First-principles data

Calculations on a neutral selenium vacancy (site 2 of 3) in Mo4Se3Te5 in Pm, No. 6 (24 atoms/cell) with r²SCAN+rVV10 yield a calculated widest gap in the density of states around E_F of 0.210 eV and a calculated ε(lowest unoccupied) − ε(highest occupied) of 0.210 eV.
With HSE06 hybrid DFT, we obtain for Li3SbS3 in R-3 a calculated widest gap in the density of states around E_F of 2.719 eV and a calculated ε(lowest unoccupied) − ε(highest occupied) of 2.719 eV.
With HSE06 hybrid DFT, we obtain for a neutral lead-on-phosphorus antisite defect in PbGeP2O8 in C2/c, No. 15 (48 atoms/cell) a calculated widest gap in the density of states around E_F of 2.441 eV, a calculated ε(lowest unoccupied) − ε(highest occupied) of 1.405 eV, a total magnetization of the cell of 1 μ_B and a maximum site-projected spin moment of 0.474 μ_B.
With HSE06 hybrid DFT, we obtain for a neutral sulfur vacancy (site 1 of 4) in CdZn6S7 in C2, No. 5 (28 atoms/cell) a calculated widest gap in the density of states around E_F of 2.874 eV and a calculated ε(lowest unoccupied) − ε(highest occupied) of 2.874 eV.
With TM, we obtain for Al substituting for In in chalcopyrite AgInS2 in I-42d (1 in 8) a calculated widest gap in the density of states around E_F of 0.736 eV and a calculated ε(lowest unoccupied) − ε(highest occupied) of 0.736 eV. When undoped AgInS2 (I-42d) is measured, the band gap is 1.87 eV (300 K).
With TPSSh, we obtain for MnBiSe2I in C2/m (remark: not the ground state) a calculated widest gap in the density of states around E_F of 1.774 eV, a calculated ε(lowest unoccupied) − ε(highest occupied) of 1.774 eV and a maximum site-projected spin moment of 4.513 μ_B.
Calculations on K2SO3 in P-3m1, No. 164 with MGGAC yield a calculated widest gap in the density of states around E_F of 5.850 eV and a calculated ε(lowest unoccupied) − ε(highest occupied) of 5.850 eV.
Calculations on lead replacing scandium in SrSc2O4 in Cmcm, No. 63 (1 in every 12 substituted) with MS-PBEl yield a calculated widest gap in the density of states around E_F of 1.408 eV and a calculated ε(lowest unoccupied) − ε(highest occupied) of 0.157 eV.
With HSE06 hybrid DFT, we obtain for iodine replacing selenium (site 2 of 3) in HfSn3S5Se3 in Cm, No. 8 (1 in every 6 substituted) a calculated widest gap in the density of states around E_F of 0.877 eV and a calculated ε(lowest unoccupied) − ε(highest occupied) of 0.000 eV.
Calculations on Sn2WMo2S10 in P1, No. 1 with TPSSh yield a calculated widest gap in the density of states around E_F of 0.803 eV and a calculated ε(lowest unoccupied) − ε(highest occupied) of 0.803 eV.
Calculations on GeSe2 in I-42d with r2SCAN meta-GGA yield a calculated widest gap in the density of states around E_F of 2.006 eV and a calculated ε(lowest unoccupied) − ε(highest occupied) of 2.006 eV. Experimentally, GeSe2 (amorphous) has an optical gap of 2.2 eV (optical absorption).
Calculations on germanium replacing phosphorus in H2MnPCO6 in C2/m, No. 12 (1 in every 4 substituted) with HISS yield a calculated widest gap in the density of states around E_F of 3.835 eV, a calculated ε(lowest unoccupied) − ε(highest occupied) of 0.000 eV, a total magnetization of the cell of 19 μ_B and a maximum site-projected spin moment of 4.489 μ_B.
With N12-SX, we obtain for tellurium replacing selenium in a sheet of Mg2SeI2 (1 in every 7 substituted) a calculated widest gap in the density of states around E_F of 3.462 eV and a calculated ε(lowest unoccupied) − ε(highest occupied) of 3.462 eV.
With DD-r²SCANH, we obtain for periclase (MgO) a calculated widest gap in the density of states around E_F of 8.504 eV and a calculated ε(lowest unoccupied) − ε(highest occupied) of 8.504 eV. As measured, it has a band gap of 7.83 eV (rock salt).
With DFT-LDA, we obtain for magnesium replacing bismuth (next to 3 S and 3 Te) in Bi3Sb3S4Te5 in P1, No. 1 (1 in every 6 substituted) a calculated widest gap in the density of states around E_F of 0.420 eV and a calculated ε(lowest unoccupied) − ε(highest occupied) of 0.000 eV.
Calculations on phosphorus replacing nitrogen (site 3 of 3) in SrCaTi2N4 in P4mm, No. 99 (1 in every 16 substituted) with TPSSh yield a calculated widest gap in the density of states around E_F of 1.554 eV and a calculated ε(lowest unoccupied) − ε(highest occupied) of 1.554 eV.
Calculations on a neutral iodine-on-sodium antisite defect in NaIn2GaI4 in P2/m, No. 10 (32 atoms/cell) with HSE06 hybrid DFT (remark: doubtful: the moment doesn't fit the electron count, so bands are partly filled on this k-mesh) yield a calculated widest gap in the density of states around E_F of 1.157 eV, a calculated ε(lowest unoccupied) − ε(highest occupied) of 0.000 eV, a total magnetization of the cell of 1 μ_B and a maximum site-projected spin moment of 0.125 μ_B.
Calculations on arsenic replacing tantalum in ferroelectric LiTaO3 (1 in every 8 substituted) with r2SCAN meta-GGA yield a calculated widest gap in the density of states around E_F of 3.344 eV and a calculated ε(lowest unoccupied) − ε(highest occupied) of 3.344 eV. Measurements on undoped LiTaO3 (R3c) find a band gap of 4.7 eV.
With PBEsol+U, we obtain for Ca2MnO4 in Cmce, No. 64 (remark: not the ground state) a calculated widest gap in the density of states around E_F of 0.529 eV and a calculated ε(lowest unoccupied) − ε(highest occupied) of 0.529 eV.
Calculations on Si substituting for Al (9-fold site) in RuAl3 in P42/mnm (1 in 24) with HSE06 hybrid DFT yield a calculated widest gap in the density of states around E_F of 0.341 eV and a calculated ε(lowest unoccupied) − ε(highest occupied) of 0.000 eV.
Calculations on VTaO4 in P2/c with MS-PBEl yield a calculated widest gap in the density of states around E_F of 1.599 eV and a calculated ε(lowest unoccupied) − ε(highest occupied) of 0.606 eV.
Calculations on selenium replacing phosphorus in GaAl3PSb3 in Amm2, No. 38 (1 in every 4 substituted) with HSE06 hybrid DFT yield a calculated widest gap in the density of states around E_F of 0.613 eV and a calculated ε(lowest unoccupied) − ε(highest occupied) of 0.000 eV.
With HSE06 hybrid DFT, we obtain for cadmium replacing copper in chalcopyrite CuGaSe2 (Cd doping level: 10%) a calculated widest gap in the density of states around E_F of 1.162 eV and a calculated ε(lowest unoccupied) − ε(highest occupied) of 0.000 eV. Experimentally, undoped CuGaSe2 (I-42d) has a band gap of 1.68 eV (bulk).
With HSE06 hybrid DFT, we obtain for PdSe2 in P2_1/c, No. 14 a calculated widest gap in the density of states around E_F of 1.024 eV and a calculated ε(lowest unoccupied) − ε(highest occupied) of 1.024 eV. In the lab, PdSe2 (Pbca) shows a band gap of 0.4 eV (powder, resistivity).